## MgZnO2 (P-6m2), +1.6% uniaxial strain along [0001]
GW (G0W0 from PBEsol) results
calculated energy gap: 3.06 eV
experimental value: Mg0.5Zn0.5O (alloy): band gap = 4.5 eV (film)

## RbPdIn (F-43m), at 1.5 GPa
LDA results
calculated energy gap: 0.00 eV

## VN (P63mc), +1.5% biaxial strain in the (0001) plane
SCAN results
calculated energy gap: 0.00 eV
experimental value: unstrained VN (NaCl type, Fm-3m): band gap = 0 eV (a metal, no gap)

## BaTiNi2Sb2 (R3m), +2% uniaxial strain along [0001], other dimensions held
PBE results
calculated energy gap: 0.00 eV

## NiHI (P6<sub>3</sub>/mmc)
LDA results
calculated energy gap: 0.00 eV

## PbHfNP, 2D sheet, biaxial strain ε<sub>∥</sub> = -3%
PBEsol results
calculated energy gap: 0.00 eV

## ilmenite CdTiO<sub>3</sub> (R-3), under biaxial strain of +2% in the (0001) plane, other dimensions fixed
HSE06 results
calculated energy gap: 4.60 eV
experimental value: CdTiO3 (R-3): band gap = 4.03 eV (film, 174.85 nm, UV-Vis transmission)

## ordered Sn<sub>0.25</sub>Ge<sub>0.75</sub>Se<sub>0.5</sub>Te<sub>0.5</sub> (Pm)
PBE0@PBE results
calculated energy gap: 1.45 eV

## CsLaCl<sub>4</sub> (R-3m), under 4.5 GPa
HSE06 results
calculated energy gap: 6.00 eV

## ordered W<sub>0.25</sub>Mo<sub>0.75</sub>S<sub>0.5</sub>Te<sub>1.5</sub> (Imm2), uniaxial strain ε = -1.5% along [100]
r2SCAN+rVV10 results
calculated energy gap: 0.49 eV

## Ta<sub>2</sub>MoCo<sub>9</sub> (R-3m), uniaxial strain ε = +0.8% along [0001]
PBEsol results
calculated energy gap: 0.00 eV

## Li<sub>2</sub>TiWO<sub>6</sub> (R3), uniaxial strain ε = -1.2% along [0001]
HSE06 results
calculated energy gap: 4.18 eV